First-principles data

orthorhombic ScSI (space group No. 59)
functional: B3LYP
remark: it relaxed far from the starting structure
formation energy: -1.93 eV/atom

rocksalt TbN
functional: rVV10
formation energy: -1.76 eV/atom
lab value: formation enthalpy = -350 kJ/mol (powder, 298 K, oxide melt solution calorimetry)

eta-carbide-type Ti4Ni2O
functional: revPBE
formation energy: -1.01 eV/atom

PrNi (space group Cmcm)
functional: r2SCAN
formation energy: -0.24 eV/atom
lab value: formation enthalpy = -56.2 kJ/mol (by direct synthesis calorimetry)

orthorhombic ZnSeO3 (space group No. 61)
functional: PBE0
formation energy: -1.13 eV/atom
lab value: ZnSeO3 (phase not stated): formation enthalpy = -155.9 kcal/mol (298 K)

tetragonal La10OSe14 (space group No. 142)
functional: B3LYP
formation energy: -2.42 eV/atom

Heusler Co2TiSi
functional: r2SCAN0
formation energy: -0.72 eV/atom
lab value: formation enthalpy = -245.6 kJ/mol (powder, 298 K, high-temperature direct synthesis calorimetry)

K2PdSe10 (space group Pbam)
functional: revPBE
remark: it relaxed far from the starting structure
formation energy: -0.38 eV/atom

delta-TaN
functional: PBEsol
formation energy: -1.04 eV/atom
lab value: TaN (phase not stated): formation enthalpy = -58.2 kcal/mol (298 K)

o-Fe7C3 (space group No. 62)
functional: LAK
formation energy: 0.38 eV/atom

monoclinic KAsSe2 (space group No. 9)
functional: HSE06+D3
formation energy: -0.68 eV/atom

CaO
functional: rVV10
formation energy: -3.22 eV/atom
lab value: formation enthalpy = -634.9 kJ/mol (cubic, 298 K)

orthorhombic KClO4
functional: PBE+D3
formation energy: -0.73 eV/atom
lab value: formation enthalpy = -433.5 kJ/mol (orthorhombic, 298 K)

rock-salt PbTe (space group Fm-3m)
functional: HSE06, corrected for spin-orbit coupling
formation energy: -0.37 eV/atom
lab value: formation enthalpy = -70.7 kJ/mol, or -0.366 eV/atom (298 K)

chalcopyrite CdSnAs2
functional: r2SCAN+D3
formation energy: -0.19 eV/atom
lab value: formation enthalpy = -60.7 kJ/mol

monoclinic GaBr3 (space group No. 14)
functional: r2SCAN
formation energy: -0.94 eV/atom
lab value: GaBr3 (phase not stated): formation enthalpy = -386.6 kJ/mol (298 K)